At the r2SCAN+rVV10 level, the potassium gold antimonide K₃Au₃Sb₂ [R-3m] shows a volume of 29.4 Å³ per atom. As measured, K3Au3Sb2 (R-3m) has a volume of 29.83 Å³/atom (diffraction).
At the r2SCAN+rVV10 level, Y₅CS₄ [I4/m] shows a surface energy of the lowest termination of the easiest face of 0.90 J/m² and a work function of the lowest termination of the easiest face of 2.28 eV.